Calculated properties

With LC-ωPBE, we obtain for tetragonal europium orthovanadate [I4_1/amd, no. 141] (on the r2SCAN structure) a calculated bandgap of 8.82 eV.
Calculations on RbAuCl4 (rubidium tetrachloroaurate) [C2/c, no. 15] (on the r2SCAN+rVV10 structure) with HLE17 yield a calculated bandgap of 1.96 eV. As measured, it has an optical gap of 2.37 eV (layered ABX4 type, monoclinic, powder absorption spectroscopy).